Simulation summary

[r2SCAN] tetragonal Ga4NAs2Sb in I-42m: formation enthalpy = -0.3 eV atom⁻¹
[r2SCAN+rVV10] trigonal AcF2I in P-3m1, -1.6% uniaxial strain along [1-100]: computed minimum vertical band gap = 4.787 eV
[LAK] monoclinic ordered Sc0.5In0.5N in C2/m (remark: doubtful: it includes the strain energy of another functional's geometry): formation enthalpy = -1.0 eV atom⁻¹
[HSE06] chalcopyrite AgAlTe2, +1.6% biaxial strain in the (110) plane: computed band gap = 2.0 eV; vs lab value: unstrained AgAlTe2 (chalcopyrite, I-42d): band gap 2.27 eV (300 K)
[r2SCAN] K2NaLiSSe in Pmm2: mean clamped-ion dielectric constant = 3.459, direction-averaged n(0) = 1.860
[HSE06] rhombohedral Pb3GeO8 in R-3, on the lattice of Sn3GeO8: computed band gap = 1.4 eV
[vdW-DF3-opt1] orthorhombic ordered In0.25Ga0.75P0.25As0.75 in Pmm2: cell volume per atom = 24 Å³ per atom
[PET-OMAD-S (machine-learned potential)] tetragonal Pt2CuAu in I4/mmm: cell volume per atom = 15 Å³ per atom
[r2SCAN] Bi-I, -0.8% biaxial strain in the (11-20) plane: strain along the (11-20) plane normal = 0.576 %
[r2SCAN] monoclinic Au3CuAg2 in C2/m, +3% uniaxial strain along [010], other dimensions held: density of electronic states g(E) within roughly 0.2 eV on either side of the Fermi level = 0.272 states/eV per atom, energy relative to the unstrained structure = 6.455 meV atom⁻¹, uniaxial tensile stress (negative in compression) = 4.081 GPa
[HSE06] monoclinic AuPb in P2_1/m (remark: doubtful): Fermi velocity averaged over the Fermi surface = 11.31 10⁵ m/s
[r2SCAN+D3(BJ)-ATM] orthorhombic perovskite KNbO3, +3.38% shear strain between [001] and [100] (remark: without LO-TO splitting): highest Γ-point phonon frequency = 609 cm^-1; vs lab value: unstrained KNbO3 (orthorhombic perovskite, Amm2): highest zone-centre phonon 600 cm⁻¹ (ceramic, 300 K, Raman)
[PET-OMat-S (machine-learned potential)] trigonal LiTlGeF6 in P312: min. optical phonon freq. at Γ (imag. as negative) = 43.61 cm^-1
[PBEsol] rhombohedral Mg2YBiO6 in R3 (remark: doubtful): hole conductivity effective mass (directional harmonic mean) = 3.296 m_0
[r2SCAN] rhombohedral Pb3Cd2S2Se3 in R3m: theoretical density = 7.440 g/cc, cell parameter a = 4.168 Å, ⟨d_NN⟩ (Cd site, 6-fold coordination) = 2.846 Å
[LDA] monoclinic CsH2As in C2 (remark: without LO-TO splitting): highest Γ-point phonon frequency = 1976 cm^-1
[LDA] triclinic RbBr3 in P-1: computed band gap = 1.4 eV
[PET-OMat-S (machine-learned potential)] orthorhombic Ca2SiS4 in Ama2: cell volume per atom = 23 Å³ per atom
[PBEsol] monoclinic Ca4Zn2NiRu3 in Cm: longitudinal sound velocity v_l (polycrystalline) = 4.871 km s⁻¹, polycrystalline shear wave velocity = 2.599 km s⁻¹, Debye temperature derived from elastic moduli = 320.2 K
[PBEsol+D3] monoclinic Rb4AuI2Cl in P2/m (remark: doubtful): electron band mass = 0.59 m_0
[HSE06] tetragonal MgIn2GeN4 in I-42m, -1.5% biaxial strain in the (100) plane: computed minimum vertical band gap = 2.003 eV, energy relative to the unstrained structure = 3.902 meV atom⁻¹, average in-plane normal stress (+ tensile, − compressive) = -3.140 GPa
[r2SCAN] rhombohedral ordered Mg0.2Zn0.8O in R-3m: cell parameter a = 3.011 Å, cell length c = 36.81 Å, theoretical density = 6.307 g/cc, average nearest-neighbor distance = 2.123 Å
[TM] monoclinic VSCl in C2/m: density of electronic states g(E) within roughly 0.2 eV on either side of the Fermi level = 0.434 states/eV per atom, spin polarization around the Fermi energy = -46.42 %, maximum site-projected spin moment = 0.522 Bohr magnetons
[HSE06] hexagonal Ti2AgPdGa2 in P-6m2, at 12 GPa: cell volume per atom = 15 Å³ per atom
[PET-OMat-S (machine-learned potential)] orthorhombic PtAg2Cu in Cmmm: formation enthalpy = 0.0 eV atom⁻¹
[SOGGA11] monoclinic WNbGeSi3 in Cm: formation enthalpy = -0.2 eV atom⁻¹
[HSE06] cubic Rb2HgTe in Fm-3m: formation enthalpy = -0.8 eV atom⁻¹
[PBEsol] Ti3Ni2Ga in P4/mmm: min. optical phonon freq. at Γ (imag. as negative) = 92.52 cm^-1
[optB88-vdW] trigonal Ga2Al4N5P in P3m1, +2.25% biaxial strain in the (11-20) plane: density of electronic states g(E) within roughly 0.4 eV on either side of the Fermi level = 0.061 states/eV per atom
[SevenNet-l3i5 (machine-learned potential)] rhombohedral Ag3Si2 in R-3m, on the lattice of Cu3Si2: min. optical phonon freq. at Γ (imag. as negative) = 56.46 cm^-1
[GFN1-xTB (tight binding)] monoclinic ordered Ta0.5Nb0.5PtS3Se in Cm: density of electronic states g(E) within roughly 0.4 eV on either side of the Fermi level = 0.514 states/eV per atom
[PBEsol] NbN in I41md: min. optical phonon freq. at Γ (imag. as negative) = 222.9 cm^-1